DFT results

Calculations on AlSiCN [P3m1] with DFT (r2SCAN) yield an electron band mass of 0.46 m₀.

With r²SCAN, harmonic, we obtain for EuIr4In2Ge4 [I-42m] a lowest zone-center optical phonon frequency from r2SCAN (imaginary modes shown as negative) of 64 cm-1, a highest zone-centre mode frequency from r²SCAN, neglecting LO–TO splitting of 301 cm-1, a r2SCAN frequency of the softest cell-doubling mode (imaginary shown as negative) of 56 cm-1, a most negative vibrational frequency with the r2SCAN meta-GGA (0 if all frequencies are real) of 0 cm-1, an ω_max (r2SCAN) of 314 cm-1 and a r2SCAN phonon frequency averaged over all modes of 148 cm-1.

With r²SCAN+U, we obtain for SrLaFeSnO6 [P2_1] a net magnetic moment μ of 0.0 Bohr magnetons per atom.

Calculations on BaNd2NiO5 [Immm] with r²SCAN+U yield a phonon mean free path at 50% cumulative lattice thermal conductivity at 300 K (BTE, r2SCAN+U) of 4.0 nm, a four-phonon contribution to the total scattering rate of heat-carrying phonons at 300 K (BTE, r2SCAN+U) of 22.0 % and a fraction of bulk lattice thermal conductivity retained at a grain size of 50 nm (300 K, r2SCAN+U) of 86.1 %.

With r²SCAN, for its lowest face, we obtain for CuZnGa4 [I4/mcm] a surface formation energy per unit area of 0.69 J/m^2 and a work function of 4.26 eV.

With hybrid DFT (HSE06), we obtain for RbMg4P3 [P4/mmm] a calculated band gap of 1.9 eV.

With full matrix elements in PBEsol, on HSE06's bands, we obtain for MgAl2GeN4 [Pmn21] (carriers: electrons) an electron mobility calculated with full electron–phonon matrix elements of 640 cm2/V·s.

With hybrid DFT (HSE06), we obtain for GeS [Cmcm] a calculated minimum direct band gap of 1.47 eV. Experiment gives GeS (Pnma) a smallest direct gap of 1.6 eV (single crystal, room-temperature absorption).

Calculations on Mg2HgTe3 [Cc] with Boltzmann equation in r²SCAN yield a mean relative phonon linewidth at 300 K (BTE, r2SCAN) of 2.59 % and an average lattice thermal conductivity at 300 K (r2SCAN) of 1.36 W/m·K.

With isotropic Eliashberg theory in r²SCAN, we obtain for Ti8C5 [R-3m] a Tc (isotropic Migdal–Eliashberg) of 0.0 K.

Calculations on TiTa3N4 [Pm-3m] with DFT (r2SCAN) yield an average volume per atom of 10 A^3/atom.

With r²SCAN, with independent particles, we obtain for Tm6CoBi2 [P-62m] a thin-film extinction coefficient (k) at λ = 365 nm of 2.29 and a refractive index n of the film at 365 nm of 2.66.

With DFT (PBEsol), we obtain for the (011) surface of V3N2 [Pmn21] a surface formation energy of 2.8 J/m^2.

Calculations on the (001) surface of potassium trisulfide (K2S3) [Cmc2_1] with r²SCAN+rVV10 yield a surface formation energy of 0.3 J/m^2.

Calculations on the (31-3) surface of AgCd2InSe4 [Cm] with r²SCAN+rVV10 yield a surface formation energy of 0.5 J/m^2.

Calculations on GaMoO4 [I41md] with r²SCAN+U yield a net magnetic moment μ of 0.0 Bohr magnetons per atom.

Calculations on langasite-type BTGS with DD-RSH-CAM with spin-orbit coupling yield a calculated band gap of 7.5 eV.

Calculations on a (10-1)-oriented Hf2CuSi2 surface [C2/m] with DFT (r2SCAN) yield a vacuum work function of 4.0 eV.

With r²SCAN, from the Fermi surface, we obtain for TiNb5C5 [Cm] an average unscreened plasma frequency of 3.45 eV.

Calculations on Fe13Pt3 [Pm-3m] with DFT (r2SCAN) yield a rigidity modulus of 75 GPa and a Young's modulus of 200 GPa.

Calculations on α-NbPd3 with DFT (r2SCAN) yield a rigidity modulus of 86 GPa and a Young's modulus of 229 GPa.

Calculations on the (10-2) surface of lanthanum sulfide (La2S3) [P2_1/m] with DFT (r2SCAN) (remark: perhaps lowered by a distortion) yield a surface formation energy of 0.6 J/m^2.

Calculations on Sc2MoO6 [P321] with a learned potential, harmonic, on a structure that the potential relaxed and DFT didn't yield a minimum optical mode frequency at Γ from a machine-learning force field (MLFF, imaginary modes negative) of 29 cm-1, a highest Γ-point phonon frequency without LO-TO splitting (machine-learning potential) of 829 cm-1, a lowest vibrational wavenumber among modes that double the unit cell (machine-learned force field, negative when imaginary) of 50 cm-1, a wavenumber of the largest imaginary mode from a machine-learned force field (written as negative, 0 if absent) of 0 cm-1, a highest phonon frequency from a machine-learned interatomic potential of 832 cm-1 and an average phonon frequency from a machine-learning interatomic potential of 388 cm-1.

With DFT (r2SCAN), we obtain for Ni2In-type MnPtGa an average volume per atom of 15 A^3/atom. Measurements on it find a volume of 15.08 Å³/atom (diffraction).